Calculated properties

| crystal | space group | measured | theory | average volume per atom [Å3/atom] |
|---|---|---|---|---|
| RbHf2(PO4)3 | R-3c | - | r2SCAN meta-GGA | 14.7 |
| HgAs<sub>2</sub>O<sub>6</sub> | P6<sub>3</sub>/mcm, No. 193 | HgAs2O6 (P-31m): volume = 11.28 Å³/atom (293 K, diffraction) | r2SCAN+rVV10 | 11.4 |
| Si<sub>2</sub>B<sub>2</sub>O<sub>7</sub> | P1, No. 1 | - | r2SCAN+rVV10 | 12.2 |
| ZrNiPd2 | I4/mmm | - | r2SCAN meta-GGA | 15.2 |
| rock-salt baria | Fm-3m, No. 225 | - | r2SCAN+rVV10 | 21.0 |
| Rb4(N3)3I | P4/mbm | - | r2SCAN+rVV10 | 21.3 |
| PbGa<sub>2</sub>SiS<sub>6</sub> | P1, No. 1 | - | r2SCAN+rVV10 | 23.0 |
| LuSe<sub>2</sub>S | Cmcm, No. 63 | - | r2SCAN meta-GGA | 21.7 |
| Nb<sub>2</sub>BTe<sub>2</sub> | P-3m1, No. 164 | - | optB88-vdW | 20.8 |
| LaTcRu | Imma, No. 74 | - | r2SCAN meta-GGA | 19.4 |
| CrIr | P4/mmm | - | r2SCAN meta-GGA | 13.6 |
| Cs<sub>2</sub>Ca<sub>2</sub>Zn<sub>2</sub>Te<sub>7</sub> | C2/m, No. 12 | - | r2SCAN+rVV10 | 35.1 |
| Nb<sub>5</sub>Se<sub>4</sub> | I4/m, No. 87 | - | r2SCAN+rVV10 | 18.7 |
| chalcopyrite magnesium germanium diarsenide | - | - | r2SCAN meta-GGA | 24.7 |
| rhombohedral BaGeTe₂ | R3̄m | - | r2SCAN meta-GGA | 35.1 |
| defect chalcopyrite zinc selenogallate | - | - | r2SCAN+rVV10 | 23.7 |
| Pt<sub>5</sub>AgP | P4/mmm, No. 123 | - | r2SCAN meta-GGA | 15.5 |
| Ca<sub>3</sub>Au<sub>4</sub>P<sub>4</sub> | P-3m1, No. 164 | - | r2SCAN+rVV10 | 20.2 |
| SbOF (antimony(III) oxide fluoride) | Pnma, No. 62 | volume = 16.62 Å³/atom (diffraction) | r2SCAN meta-GGA | 19.1 |
| Zr<sub>4</sub>C<sub>3</sub>Se | R-3m, No. 166 | - | r2SCAN meta-GGA | 14.9 |
| BeTh(BO<sub>3</sub>)<sub>2</sub> | C2/c, No. 15 | - | r2SCAN meta-GGA | 10.3 |
| CuGaCl4 | P-42c | volume = 24.90 Å³/atom (288 K, diffraction) | r2SCAN meta-GGA | 24.9 |
| Pa<sub>2</sub>Ru<sub>3</sub>Ga | P6<sub>3</sub>/mmc, No. 194 | - | r2SCAN meta-GGA | 17.6 |
| MoS<sub>2</sub> (moly disulfide) | P6<sub>3</sub>/mmc, No. 194 | volume = 17.73 Å³/atom (diffraction) | HSE06+D3 | 16.6 |